Q: What does GGA-PBEsol give for ZnTe (P63mc) (+1% uniaxial strain along [0001])?
A: The strain-induced change in total energy is 0.604 meV per atom and the uniaxial stress σ (positive in tension) is 0.847 GPa.

Q: What does GGA-PBE give for Sc3AlB2N6 (Cm) (at 5 GPa)?
A: The longest center-to-vertex distance in the Al coordination polyhedron is 1.883 angstrom and the volume change is -6.812 %.

Task: estimate the EAM (force field) result for hexagonal Ni2Mo (P6_3/mmc, hexagonal).
Answer: bulk elastic modulus 157 GPa

Task: estimate the r²SCAN result for monoclinic MgSn5O6 (Cm, monoclinic) (+2.4% uniaxial deformation along [010], cell otherwise fixed).
Answer: reciprocal of the direction-averaged inverse hole effective mass 0.929 mₑ, strain-induced change in total energy 5.428 meV per atom and uniaxial stress σ (positive in tension) 4.352 GPa

Q: What does GGA-PBEsol give for trigonal Ga3AlP3Sb (P3m1, trigonal) (keeping the Ga3AlAs3Sb lattice)?
A: The elastic stiffness constant C44 is 31.92 GPa, the Voigt-Reuss-Hill Poisson ratio ν_VRH is 0.195, the isotropic aggregate VP is 4.934 km/s, the transverse wave speed cT in a polycrystalline solid is 3.039 km/s and the Debye temperature ΘD from the average sound velocity is 344.6 K.

As measured, YN (Fm-3m) has a band gap of 1.5 eV.
Q: What does HSE give for YN (F-43m)?
A: The theoretical energy gap is 3.05 eV.

Q: What does GGA-PBEsol give for tetragonal Li6BiAs (P4/mmm, tetragonal)?
A: The Debye temperature ΘD from the average sound velocity is 335.2 K.

Q: What does GFN1-xTB (tight binding) give for orthorhombic GaAlP2 (Pmn2_1, orthorhombic) (under biaxial strain of -3% in the (001) plane)?
A: The strain-induced change in total energy is 13.77 meV per atom and the mean in-plane stress (negative in compression) is -3.500 GPa.

Q: What does LDA give for rhombohedral CdZnSeTe (R3m, rhombohedral) (remark: without LO-TO splitting)?
A: The maximum zone-center phonon frequency (no LO-TO splitting) is 191 1/cm.

In experiments on AlTaO4 (Pbcn), a = 4.473, b = 11.308, c = 4.775 Å (diffraction, on the paper's own axes) and the density is 7.47 g/cm³ (alumotantite).
Task: estimate the GGA-PBEsol result for alumotantite (AlTaO4).
Answer: unit cell dimension a 4.472 angstrom, b 11.29 angstrom, lattice parameter c 4.763 angstrom, volumetric mass density 7.510 g cm⁻³, mean nearest-neighbor separation 1.890 angstrom and shortest Al–neighbor distance in the first coordination shell 1.878 angstrom

Experimentally, SrSnO3 (Pnma) has a volume of 13.13 Å³/atom (diffraction).
Task: estimate the PBEsol+D3(BJ) result for orthorhombic SrSnO3 (Imma, orthorhombic).
Answer: volume per atom 13.0 Å^3/atom

Task: estimate the LDA result for trigonal YScInN3 (P3m1, trigonal) (remark: doubtful).
Answer: reciprocal of the direction-averaged inverse hole effective mass 0.410 mₑ

Task: estimate the GFN1-xTB (tight binding) result for orthorhombic Al3P2As (Imm2, orthorhombic) (+2.4% biaxial strain in (001), no Poisson relaxation).
Answer: strain-induced change in total energy 11.07 meV per atom and mean in-plane stress (negative in compression) 3.220 GPa

Measurements on CsI (Pm-3m) find a band gap of 6.3 eV (B2 (CsCl-type)).
Task: estimate the GW (G0W0@LDA) result for CsCl-type CsI (Pm-3m).
Answer: theoretical minimum direct band gap 5.567 eV

Task: estimate the GGA-PBEsol result for CoNiSn8 (C222).
Answer: density of electronic states g(E) within roughly 0.2 eV on either side of the Fermi level 0.443 states/eV per atom

Q: What does GLLB-SC give for monoclinic HfO2 (P2_1/c, monoclinic) (9 GPa) (remark: doubtful)?
A: The reciprocal of the direction-averaged inverse hole effective mass is 1.453 mₑ.

Task: estimate the AM05 result for trigonal TaSiC2 (P3m1, trigonal) (under biaxial strain of +1% in the (0001) plane) (remark: doubtful).
Answer: density of electronic states g(E) within roughly 0.4 eV on either side of the Fermi level 0.185 states/eV per atom

Q: What does PBE+D3(BJ) give for TaMo3S7Te (Cm) (-1.5% biaxial strain in the (100) plane)?
A: The volume per atom is 18.0 Å^3/atom.

Q: What does AM05 give for tetragonal Mn2PdZn (P4/mmm, tetragonal) (under biaxial strain of -1.2% in the (001) plane) (remark: not the ground state)?
A: The density of electronic states g(E) within roughly 0.2 eV on either side of the Fermi level is 0.656 states/eV per atom, the average band velocity magnitude at EF is 3.971 10⁵ m/s, the spin polarisation in the vicinity of the Fermi level is -43.70 % and the maximum site-projected spin moment is 3.594 μ_B.

Q: What does GGA-PBE give for a 2D form of CoSb2Te4 (ε_biax = -1.5% in plane)?
A: The vacuum work function is 4.02 eV.

Task: estimate the GGA-PBEsol result for cubic PtIn4 (Im-3m, cubic) (remark: doubtful).
Answer: density of electronic states g(E) within roughly 0.2 eV on either side of the Fermi level 0.541 states/eV per atom

Q: What does GGA-PBE give for Pb3HfNb2O9 (Cmmm) (+3% uniaxial strain along [010])?
A: The unit cell dimension a is 5.701 angstrom, the b is 17.95 angstrom, the lattice parameter c is 4.091 angstrom, the volumetric mass density is 8.964 g cm⁻³, the mean nearest-neighbor separation is 2.208 angstrom and the shortest Nb–neighbor distance in the first coordination shell is 2.029 angstrom.

Measurements on SnS2 (P-3m1) find a smallest direct gap of 2.88 eV (optical measurement).
Q: What does GGA-PBE give for tetragonal SnS2 (I-42d, tetragonal)?
A: The theoretical minimum direct band gap is 1.601 eV.

Q: What does GGA-PBE give for rhombohedral Sc5Ga2N7 (R-3m, rhombohedral)?
A: The unit cell dimension a is 3.166 angstrom, the lattice parameter c is 53.35 angstrom, the volumetric mass density is 4.973 g cm⁻³ and the mean nearest-neighbor separation is 2.217 angstrom.